Simulation summary

* Si5Ge3 in P-43m, +2.4% biaxial strain in the (111) plane: GLLB-SC (remark: doubtful) electron effective mass 0.33 mₑ
* Br2Cl3F3 in Cm, -3.6% uniaxial strain along [010]: DFT-LDA (remark: doubtful: it relaxed to a cell whose proportions differ from the given one's by over 8%) electron effective mass 0.90 mₑ
* ZnHg3S2Se2 in Cm: Stillinger-Weber (force field) (remark: without LO-TO splitting) highest phonon wavenumber at q = 0 (without LO–TO splitting) 395 1/cm
* diamond-cubic Ge in Fd-3m: GFN1-xTB (tight binding) cell volume per atom 24.4 Å³/atom; vs lab value: volume = 22.63 Å³/atom (diffraction)